| formula | symmetry | system | functional | remark | result | experiment |
|---|---|---|---|---|---|---|
| Sn5Si3Ge2 | R3m | - | AM05+SOC | - | N(E) within ~0.4 eV of E_F 0.170 states/eV per atom | - |
| TaWS2Se2 | P3m1 | P_S center (next to 3 Ta), 25% P-doped | r²SCAN+rVV10 | - | N(E) within ~0.4 eV of E_F 0.319 states/eV per atom | - |
| VOCl | - | sheet | GGA-PBE | - | N(E) within ~0.4 eV of E_F 0.718 states/eV per atom; spin polarisation near the Fermi level 99.26 %; largest single-site spin moment (m_max) 1.800 μB | - |
| In2NP | R3m | C_N center, 1-in-7 replacement | r²SCAN | - | N(E) within ~0.4 eV of E_F 0.130 states/eV per atom | - |
| alpha-YAl3 | - | Ga_Al center, 1-in-18 replacement | revPBE | - | N(E) within ~0.4 eV of E_F 0.327 states/eV per atom | - |
| β-MnO2 | P42/mnm | - | LDA | - | N(E) within ~0.4 eV of E_F 0.364 states/eV per atom; largest single-site spin moment (m_max) 2.055 μB | ordered moment 2.34 μB (for Mn) |
| NbSSe | - | Br substituting for Se in a sheet, 14.3% Br | GGA-PBE | doubtful | N(E) within ~0.4 eV of E_F 0.627 states/eV per atom | - |
| Ir3SnO8 | P2/m | N_i^{×} center, supercell size: 24 atoms | GGA-PBEsol | - | N(E) within ~0.4 eV of E_F 0.353 states/eV per atom | - |
| Cu5NiSn2 | Pmm2 | V_Sn^{×} center (site 1 of 2), supercell size: 32 atoms | r²SCAN+rVV10 | - | N(E) within ~0.4 eV of E_F 0.381 states/eV per atom | - |
| 4H-Ag | P63/mmc | - | LDA | - | N(E) within ~0.4 eV of E_F 0.263 states/eV per atom; maximum zone-centre vibrational frequency of the computational cell 190.1 cm^-1 | - |
| HfZr3CN3 | R3m | Zr_Hf^{×} center, supercell size: 32 atoms | GGA-PBEsol | - | N(E) within ~0.4 eV of E_F 0.289 states/eV per atom | - |
| HfPtSe4 | P-3m1 | - | GGA-PBE | - | N(E) within ~0.4 eV of E_F 0.127 states/eV per atom | - |
| fcc In | - | - | rSCAN | - | N(E) within ~0.4 eV of E_F 0.469 states/eV per atom | - |
| B2 RuAl | - | - | r²SCAN | - | N(E) within ~0.4 eV of E_F 0.698 states/eV per atom | - |
| MoP | P3m1 | V_Mo^{×} center, supercell size: 36 atoms | GGA-PBEsol | - | N(E) within ~0.4 eV of E_F 0.400 states/eV per atom | - |
| Si7C | P-43m | Cu_i^{×} center, supercell size: 32 atoms | GGA-PBEsol | - | N(E) within ~0.4 eV of E_F 0.216 states/eV per atom | - |
| ZrTi3Si8 | C222 | - | GGA-PBE | - | N(E) within ~0.4 eV of E_F 0.347 states/eV per atom | - |
| Ba2CuO2Se | P4/mmm | neutral Ba interstitial, 24-atom cell | GGA-PBE | - | N(E) within ~0.4 eV of E_F 0.090 states/eV per atom | - |
| SiC | Cm | V_C^{×} center (next to 3 C), supercell size: 30 atoms | LDA | doubtful | N(E) within ~0.4 eV of E_F 0.182 states/eV per atom | - |
| MgAlB4 | Immm | V_Al^{×} center, supercell size: 24 atoms | GGA-PBEsol | - | N(E) within ~0.4 eV of E_F 0.214 states/eV per atom | - |
| Mo7CrN8 | Cm | - | GGA-PBE | - | N(E) within ~0.4 eV of E_F 0.441 states/eV per atom | - |
| B2 MgAu | Pm-3m | V_Au^{×} center, supercell size: 32 atoms | PBE+D3 | - | N(E) within ~0.4 eV of E_F 0.272 states/eV per atom | - |
| Ta2CrV2N5 | P3m1 | - | PBE+SOC | - | N(E) within ~0.4 eV of E_F 0.287 states/eV per atom | - |
| LiB4Ge | Pmmm | - | GGA-PBE | - | N(E) within ~0.4 eV of E_F 0.263 states/eV per atom | - |